Simulation summary

| Crystal | Space group | Case | Method | Remark | Result | lab value |
|---|---|---|---|---|---|---|
| CaIrPb2 | Cmcm | ε_biax = -1% in the (001) plane | HSE | - | volume 23.9 Å³ per atom | - |
| ZnCl2 | - | freestanding sheet, -0.75% in-plane biaxial strain | r²SCAN | without LO-TO splitting | highest zone-center phonon 284 cm⁻¹ | - |
| MgTaCo4Ga2 | P4/mmm | +1.5% [110] uniaxial strain | GGA-PBEsol | - | calculated band gap 0.00 eV | - |
| Ni5Mn3 | I4/mmm | - | GGA-PBEsol | - | density of states within about 0.2 eV of the Fermi level 1.026 states/eV per atom; spin polarisation near the Fermi level -0.52 %; elastic constant C11 324.8 GPa; elastic constant C12 53.34 GPa; elastic constant C13 168.1 GPa; elastic constant C33 188.0 GPa | - |
| C4H6N4O3S2 | P-1 | - | r2SCAN+D3(BJ) | - | lattice constant a 5.233 Å; lattice constant b 8.819 Å; lattice constant c 9.233 Å; density 1.856 g/cm³; mean distance to the nearest neighbour 1.223 Å; shortest distance from O to its first shell of neighbours 1.233 Å | a = 5.318, b = 9.065, c = 9.43 Å (single crystal, single-crystal X-ray diffraction, on the paper's own axes) |
| ScZrP2 | R-3m | - | PBEsol+SOC | - | density of states within about 0.2 eV of the Fermi level 0.382 states/eV per atom; mean Fermi velocity 6.197 10⁵ m/s | - |
| C22H12N2O2S | P-1 | at 2 GPa | r2SCAN+D3(BJ) | doubtful | electron effective mass 4.00 electron masses | - |
| Hf4NbN4 | I4/m | - | PBEsol+DMFT | - | largest lasting moment of a d shell in the paramagnet 0.139 μB; largest instantaneous moment of a d shell 1.664 μB; mass enhancement of the quasiparticles 1.050 | - |
| BaCu2Si | P63/mmc | - | DFT-LDA | doubtful: it includes the strain energy of another functional's geometry | formation energy -0.26 eV per atom | - |
| CrHf2Pd | Fm-3m | - | GGA-PBEsol | - | density of states within about 0.2 eV of the Fermi level 0.750 states/eV per atom; shear modulus (Hill average) 59.89 GPa; Young's modulus (Hill average) 160.8 GPa; elastic constant C11 262.8 GPa; elastic constant C12 123.5 GPa; elastic constant C44 54.14 GPa | - |
| Ag2CeN2 | P-3m1 | +2.4% biaxial (0001) strain at constant perpendicular cell length | HSE | doubtful | calculated smallest direct gap 0.952 eV | - |
| Ni3Co4 | I4/mmm | - | MVS | - | calculated band gap 0.00 eV | - |